DFT results

Calculations on Sn₃PtS₈ (tin platinum sulfide) (R3̄m, rhombohedral) with GGA-PBE yield a lowest ω_opt(Γ) (< 0 if imaginary) of 67.01 1/cm.

Calculations on titanium mononitride with PET-OMAD-S (machine-learned potential) yield a Voigt–Reuss–Hill shear modulus of 166.3 GPa, an E_VRH of 417.1 GPa, an elastic stiffness constant C11 of 594.8 GPa, an elastic stiffness constant C12 of 126.8 GPa, an elastic stiffness constant C44 of 131.9 GPa and a Poisson's ratio ν_H in the Hill approximation of 0.254. When it is measured, the shear modulus is 173 GPa (Brillouin scattering), the Young's modulus is 343 GPa, the C11 is 625 GPa (cubic), the C12 is 165 GPa (cubic), the C44 is 170 GPa (cubic) and the Poisson's ratio is 0.25.

With GGA-PBE, we obtain for Gd₃CeO₄ (gadolinium cerium oxide) (Amm2, orthorhombic) (at 15 GPa) a magnetic moment of 3.04 μB per atom.

Calculations on Ga3PAs2 (Imm2) (-2.25% uniaxial strain along [001]) with GW (G0W0 from PBEsol) yield a calculated VBM–CBM gap of 1.33 eV.

With PBE+D3(BJ), we obtain for CuGaSTe (I212121) a volume per atom of 22.7 Å^3/atom.

With rigid-ion Morse (force field), we obtain for Mg2ZnO3 (P-3m1) (+1% biaxial strain in the (11-20) plane) a strain energy E_s of 2.024 meV/atom and a mean biaxial stress (tension positive) of 3.413 GPa.

With PET-MAD-S 1.6 (machine-learned potential), we obtain for RbPbInP₂ (rubidium lead indium phosphide) (P4̄m2, tetragonal) a lowest ω_opt(Γ) (< 0 if imaginary) of 42.53 1/cm.

Calculations on HfZrTi₂Si₄ (hafnium zirconium titanium silicide) (Pmmm, orthorhombic) (at 20 GPa) with vdW-DF yield a calculated VBM–CBM gap of 0.00 eV.

Calculations on PbCdS₂ (lead cadmium sulfide) (P4/mmm, tetragonal) (at 1.5 GPa) with CHGNet 0.3.0 (machine-learned potential) yield a volume per atom of 23.7 Å^3/atom.

Calculations on SnSi3 (Fmm2) with GGA-PBEsol yield an incompressibility of 66 GPa.

Calculations on InAl2P3 (P3m1) (at 4 GPa) with HSE yield a calculated lowest direct bandgap of 2.847 eV.

With PET-OMAD-S (machine-learned potential), we obtain for cadmium telluride (remark: without LO-TO splitting) a highest Γ-point phonon frequency of 144 1/cm. As measured, it has a highest zone-centre phonon of 141 cm⁻¹ (Raman scattering).

With PET-OMAD-S (machine-learned potential), we obtain for Ba₂PbSnO₆ (barium lead tin oxide) (P4/mmm, tetragonal) ((001) in-plane biaxial strain of -3%) a volume per atom of 14.3 Å^3/atom.

With MACE-MPA-0 (machine-learned potential), we obtain for intermetallic Co₂AgCu₃ (Pm, monoclinic) a volume per atom of 12.7 Å^3/atom.

Calculations on AgScOS (I4̄m2, tetragonal) (at the lattice parameters of ErAgOS) with GGA-PBE yield a calculated VBM–CBM gap of 0.26 eV.

Calculations on CdHgZn₂S₄ (cadmium mercury zinc sulfide) (P3m1, trigonal) ((0001) in-plane biaxial strain of -2%) with GGA-PBE yield a volume per atom of 22.6 Å^3/atom.

Calculations on ErTlSe2 (R-3m) with GGA-PBEsol yield a length of lattice vector a of 4.121 Å, a unit-cell parameter c of 22.30 Å, a mass density of 8.045 g/cm3 and an avg. NN distance r_NN of 2.935 Å. Experiment gives it a = 4.107 Å (powder XRD). Experiment gives ErTlSe2 (monoclinic) a density of 7.56 g/cm³ (X-ray).

Calculations on zinc-blende cadmium selenide (F4̄3m, cubic) with PBE0 yield a calculated VBM–CBM gap of 1.92 eV. Experimentally, it has a band gap of 1.7 eV (zincblende, 300 K).

With GGA-PBEsol, we obtain for intermetallic FeNi₇ (Cmmm, orthorhombic) (+2.4% [001] uniaxial strain) a length of lattice vector a of 4.919 Å, a lattice constant b of 6.834 Å, a unit-cell parameter c of 5.033 Å, a mass density of 9.161 g/cm3, an avg. NN distance r_NN of 2.452 Å and a minimum first-shell distance around Fe of 2.454 Å.

Calculations on aluminum with PBE+D3(BJ) yield a volume per atom of 15.6 Å^3/atom. When it is measured, the volume is 16.60 Å³/atom (diffraction).

With LAK, we obtain for Ba₂SbVO₆ (Fm3̄m, cubic) (remark: doubtful: it includes the strain energy of another functional's geometry) a formation energy of -2.63 eV per atom.

Calculations on intermetallic PdCo₅ (P6̄m2, hexagonal) ((112̄0) in-plane biaxial strain of -1.2%) with GGA-PBE yield a volume per atom of 11.6 Å^3/atom.

With r²SCAN, we obtain for WSeTe (Pm, monoclinic) a calculated VBM–CBM gap of 0.00 eV.

Calculations on CdHgBe₂S₄ (cadmium mercury beryllium sulfide) (P3m1, trigonal) with r²SCAN yield a volume per atom of 19.7 Å^3/atom.